We ran rMS-RPBEl on CaTi2Ir2 in I4/mmm and found that its volume per atom is 19.5 Å^3/atom. We ran MS2 on YPt2B2C in I4/mmm and found that its volume per atom is 12.7 Å^3/atom. When Pb2HfTiO6 in Imm2 (at 12 GPa) is calculated with DFT-PBEsol, the volume per atom is 12.8 Å^3/atom. We ran optB88-vdW on 2H-WSe2 in P63/mmc (+1.5% biaxial strain in the (0001) plane) and found that its volume per atom is 22.0 Å^3/atom. Measurements on unstrained WSe2 (P63/mmc) find a volume of 20.15 Å³/atom (diffraction). When ordered Mo0.5W0.5Se3 in C2/m is calculated with r2SCAN+rVV10+SOC, the volume per atom is 21.9 Å^3/atom. When Co2NiAl in P4/mmm (at 3 GPa) is calculated with DFT-PBEsol, the volume per atom is 10.8 Å^3/atom. We ran GFN1-xTB (tight binding) on In4AsP3 in Pm-3m (+2% uniaxial strain along [110]) and found that its volume per atom is 19.9 Å^3/atom. We ran PET-OMat-S (machine-learned potential) on TiCoAgCu in P4mm (at 4 GPa) and found that its volume per atom is 13.8 Å^3/atom. We ran PET-OMat-S (machine-learned potential) on Ni2CuSn in P63/mmc and found that its volume per atom is 14.2 Å^3/atom. Measurements on Ni2CuSn (Fm-3m) find a volume of 13.05 Å³/atom (diffraction). When BaMg2As2O8 in R-3 (at 6 GPa) is calculated with DFT (r2SCAN), the volume per atom is 11.9 Å^3/atom. We ran PET-MAD-S 1.6 (machine-learned potential) on RbNa2H3 in Immm (under uniaxial strain of -0.75% in the [001] direction) and found that its volume per atom is 17.8 Å^3/atom. We ran HSEsol on Ru2CoNi2 in C2/m (remark: doubtful: the cell isn't fully relaxed) and found that its volume per atom is 12.4 Å^3/atom.